Computed values

hafnon (hafnium(IV) silicate) by r2SCAN, of the electrons alone, at long wavelengths -> RI 1.925, birefringence δ 0.053
lithium magnesium orthosilicate (Li₂MgSiO₄) (#121) by r2SCAN, of the electrons alone, at long wavelengths -> RI 1.620, birefringence δ 0.010
Te₂SO₇ (#31) by r2SCAN, of the electrons alone, at long wavelengths -> RI 1.960, birefringence δ 0.028
Rb₆AlSb₃ (#11) by r2SCAN, of the electrons alone, at long wavelengths -> RI 2.471, birefringence δ 0.394
FeVO₃ (#148) by PBEsol+U, of the electrons alone, at long wavelengths -> RI 3.484, birefringence δ 0.278
rhombohedral lanthanum aluminum oxide by HSE06, of the electrons alone, at long wavelengths -> RI 2.041, birefringence δ 0.014; vs experiment: refractive index = 2 (at 1240 nm, spectroscopic ellipsometry)
Y₃AlO₆ (#36) by HSE06, of the electrons alone, at long wavelengths -> RI 1.876, birefringence δ 0.019
Li₄H(NH₂)₃ (#1) by HSE06, of the electrons alone, at long wavelengths -> RI 1.600, birefringence δ 0.014
NaHP₂O₆ (#9) by r2SCAN, of the electrons alone -> RI 1.474, birefringence δ 0.093
Rb₂Ba₂Te₃ (#199) by r2SCAN, of the electrons alone, at long wavelengths -> RI 2.230, birefringence δ 0.000
(H₃O)Cl·H₂O (#6) by r2SCAN, of the electrons alone -> RI 1.518, birefringence δ 0.133
sulfur(IV) chloride (SCl₄) (#2) by r2SCAN, of the electrons alone -> RI 1.923, birefringence δ 0.270
KCrCl₃ (#15) by PBEsol+U, of the electrons alone, at long wavelengths -> RI 2.078, birefringence δ 0.179
K₃₅F₃₉ (#10) by r2SCAN, of the electrons alone, at long wavelengths -> RI 1.401, birefringence δ 0.099
chalcopyrite CuBS₂ by HSE06, of the electrons alone, at long wavelengths -> RI 2.612, birefringence δ 0.050
MnHfO₃ (#161) by PBEsol+U, of the electrons alone, at long wavelengths -> RI 2.184, birefringence δ 0.039
TaBO4 (I41/amd) by r2SCAN, of the electrons alone -> RI 2.186, birefringence δ 0.005
ReO3-type calcium zirconium hexafluoride by r2SCAN, of the electrons alone -> RI 1.378, birefringence δ 0.000
O3-LiVO₂ by PBE+U, of the electrons alone -> RI 2.286, birefringence δ 0.621
CdCl2-type nickel dichloride by PBE+U+D3, of the electrons alone, at long wavelengths -> RI 1.926, birefringence δ 0.239
Ga(SO₄)F (#8) by r2SCAN, of the electrons alone, at long wavelengths -> RI 1.577, birefringence δ 0.094
CsH₄F₅ (#43) by r2SCAN, of the electrons alone, at long wavelengths -> RI 1.333, birefringence δ 0.022
AlSCl (P3m1) by r2SCAN, of the electrons alone -> RI 1.875, birefringence δ 0.144
NaAgPb₂F₆ (#146) by r2SCAN, of the electrons alone -> RI 1.794, birefringence δ 0.077